First-principles data

With DD-r²SCANH with spin-orbit coupling, we obtain for Cs4SnSiP4 in P-42m a computed electronic band gap of 2.12 eV.
Calculations on NaPbF₃ in No. 161 (start: r²SCAN) with GW (G0W0 from r²SCAN) yield a computed electronic band gap of 7.28 eV.
With DD-r²SCANH with spin-orbit coupling, we obtain for Co₂UO₆ in No. 162 a computed electronic band gap of 1.70 eV.
Experiment gives SnS (Pnma) a band gap of 1.1 eV (herzenbergite, indirect). With HSE, we obtain for SnS in Pnma a computed electronic band gap of 0.48 eV.
With r²SCAN+rVV10, we obtain for InHf₂SbTe₂ in No. 115 a computed electronic band gap of 0.00 eV.
Calculations on CdHfF₆ in No. 148 with r²SCAN yield a computed electronic band gap of 6.55 eV.
Experiment gives BaCd2P2 (P-3m1) a band gap of 1.46 eV (powder, photoluminescence). With DD-r²SCANH with spin-orbit coupling, we obtain for BaCd2P2 in P-3m1 a computed electronic band gap of 1.57 eV.
When Mg2In (P-62m) is measured, the band gap is 0 eV (a metal, no gap). With GGA-PBEsol, we obtain for Mg₂In in No. 62 a computed electronic band gap of 0.00 eV.
Calculations on YTiNbO₆ in No. 14 with HSE yield a computed electronic band gap of 4.43 eV.
With HSE, we obtain for Li₂CeCl₆ in No. 162 a computed electronic band gap of 3.21 eV.
Calculations on CdZrO₃ in No. 148 with r²SCAN+rVV10 yield a computed electronic band gap of 3.76 eV.
Calculations on BaAg2SiTe4 in I222 with HSE yield a computed electronic band gap of 0.18 eV.
Calculations on K₄P₂S₆ in No. 12 with HSE yield a computed electronic band gap of 3.89 eV.
Calculations on elpasolite Cs₂NaBiF₆ with HSE yield a computed electronic band gap of 6.46 eV.
Calculations on CaGa2SiO6 in C2 with DD-r²SCANH with spin-orbit coupling yield a computed electronic band gap of 6.91 eV.
Measurements on ZnGeN2 (Pna21) find a band gap of 3.4 eV (photoluminescence). Calculations on orthorhombic ZnGeN2 in Pna21 with HSE yield a computed electronic band gap of 3.25 eV.
Experiment gives KCaF3 (Pnma) a band gap of 10.86 eV. With vdW-DF3-opt2, we obtain for KCaF₃ in No. 62 a computed electronic band gap of 6.77 eV.
With HSE, we obtain for Ba₂Mg₂SnN₄ in No. 72 a computed electronic band gap of 2.69 eV.
Calculations on ordered ZrSe₁.₅S₀.₅ in No. 6 with HSE06+D3 yield a computed electronic band gap of 0.71 eV.
Calculations on NaLiBr2 in Pmc21 with HSE yield a computed electronic band gap of 5.60 eV.
With HSE, we obtain for Pb₂MgWO₆ in No. 148 a computed electronic band gap of 3.32 eV.
With HSE, we obtain for TcSO₆F in No. 14 a computed electronic band gap of 4.37 eV.
Calculations on Ba₂PdTe in No. 166 with HSE yield a computed electronic band gap of 1.13 eV.
With r²SCAN, we obtain for TaWSe in P4/nmm a computed electronic band gap of 0.00 eV.